r2SCAN+D3(BJ) gives silver tricyanomethanide (AgC4N3) (Ima2) ((010) in-plane biaxial strain of -0.8%) a cell parameter a of 7.778 Å, a b-axis lattice constant of 9.679 Å, a lattice constant c of 6.334 Å, a theoretical density of 2.757 g/cm^3, a mean NN distance of 1.311 Å and a minimum first-shell distance around Ag of 2.101 Å. When AgC4N3 (Ima2) is measured, a = 8.064, b = 9.777, c = 6.279 Å (single crystal, 100 K, single-crystal X-ray diffraction, on the paper's own axes). LDA gives cesium hexachlororhenate (Cs2ReCl6) (Fm-3m) (remark: doubtful: it includes the strain energy of another functional's geometry) a ΔEf of -1.52 eV per atom. PBEsol+U gives YScCu2O4 (P-3m1) ((0001) in-plane biaxial strain of -2.4%) a computed smallest direct gap of 2.759 eV. r²SCAN predicts that Fe2AlGe (Fmm2) (spins alternating (001) planes) (remark: doubtful) has a total magnetic moment per atom of 0.07 Bohr magnetons per atom. LAK gives YGa3N4 (Pmm2) a computed energy gap of 2.12 eV. PBE0 predicts that Hg2BeSeTe2 (P3m1) has a computed energy gap of 1.06 eV. LDA gives Sc2H2ClBr3 (P3m1) a ΔEf of -1.97 eV per atom. GLLB-SC gives CuBSSe (Cc) (P = 16 GPa) an electron effective mass of 0.39 mₑ. PBEsol gives Au2Ag2Ga (P4/mbm) (-1% strain applied along the [110] axis) a 589 nm reflectivity of 76.47 %, an optical constant n at 589 nm of 1.103, a 589 nm extinction coefficient of 3.786, an optical constant n at 193 nm of 1.221 and a 193 nm extinction coefficient of 1.430. TM predicts that Ti2CoPt2CuAl2 (P-4m2) (remark: not the ground state; doubtful: it includes the strain energy of another functional's geometry) has a ΔEf of -0.73 eV per atom. PBEsol predicts that Rb2SiH5F (I4mm) has a K0 of 19 GPa. r²SCAN gives Sn2GeSiO8 (I-4) a theoretical density of 6.401 g/cm^3, a mean NN distance of 1.778 Å, a cell parameter a of 4.746 Å, a lattice constant c of 10.74 Å and a ⟨dNN⟩ (Sn site, 8-fold coordination) of 2.202 Å. GFN1-xTB (tight binding) gives B8 beryllium selenide (P = 4 GPa) a cell volume per atom of 14.6 Å^3/atom. AM05 gives ScFeGe (I4/mmm) (AFM stacking of FM (001) layers) a total magnetic moment per atom of 0.00 Bohr magnetons per atom. r²SCAN predicts that Cd5Hg2STe6 (Cm) has a hole conductivity effective mass (directional harmonic mean) of 0.146 mₑ. r2SCAN+rVV10 gives ZrTi3Co2Ge2 (Pm) a cell volume per atom of 15.4 Å^3/atom. MACE-MPA-0+D3(BJ) (machine-learned potential) predicts that Kr (Fm-3m) has an energy relative to hcp of -1.17 meV atom⁻¹. GFN1-xTB (tight binding) predicts that WRu8 (I4/mmm) has a K0 of 219 GPa. r2SCAN+D3(BJ) predicts that vanadium diselenide (VSe2) (R3m) (P = 0.5 GPa) has a highest spin moment of any atom of 1.118 μ_B. PET-OMat-S+D3(BJ) (machine-learned potential) predicts that LaCdGeI (R-3m) has a ΔEf of -0.97 eV per atom. MACE-MPA-0 (machine-learned potential) gives Sc4IrCoPd2 (R-3m) a single-crystal elastic constant C44 of 41.83 GPa, a Poisson's ratio (Voigt–Reuss–Hill average) of 0.340, a longitudinal sound velocity vl (polycrystalline) of 4.786 km s⁻¹, a polycrystalline transverse sound velocity of 2.357 km s⁻¹ and a ΘD (elastic) of 306.4 K. PET-MAD-S 1.6 (machine-learned potential) predicts that CsBrF2 (R-3m) has a lowest zone-center optical phonon frequency (negative if imaginary) of 57.43 cm⁻¹. rVV10 gives Ge2S3Se (Cm) a cell volume per atom of 26.9 Å^3/atom. PBEsol gives a 2D form of Ti2SSe3 a workfunction of 5.38 eV. HSE06+D3 predicts that TiBr2Cl (Amm2) ((100) in-plane biaxial strain of -0.5%) has a cell parameter a of 5.882 Å, a b-axis lattice constant of 11.38 Å, a lattice constant c of 6.722 Å, a theoretical density of 3.588 g/cm^3, a mean NN distance of 2.464 Å and a minimum first-shell distance around Br of 2.503 Å. PET-MAD-S 1.6 (machine-learned potential) gives Sr5Ag (P4/mmm) ((100) in-plane biaxial strain of +2%) an energy difference ΔE with respect to the unstrained lattice of 4.583 meV atom⁻¹ and an average in-plane normal stress (+ tensile, − compressive) of 0.764 GPa. PBEsol gives In4AlN5 (Cm) ((001) in-plane biaxial strain of -1.5%) a cell volume per atom of 14.1 Å^3/atom. PBEsol gives SrCuF4 (I4_1/a) a highest spin moment of any atom of 0.710 μ_B. MN15-L gives GeSiCSn (Pmm2) an average DOS within approximately ±0.2 eV of the Fermi level of 0.145 states/eV per atom. PBEsol gives InSnO3 (P-31m) (-2.4% biaxial strain in the (0001) plane) a computed energy gap of 1.07 eV. HSE06 predicts that Al4InGaP4As2 (Cm) (+1.5% strain applied along the [001] axis) has a computed energy gap of 2.09 eV. r²SCAN predicts that Cu2CdGeSeS3 (Cm) (Cm order with 50% unlike pairs) has an energy relative to the Cm ordering with 67% unlike pairs of 22.94 meV atom⁻¹.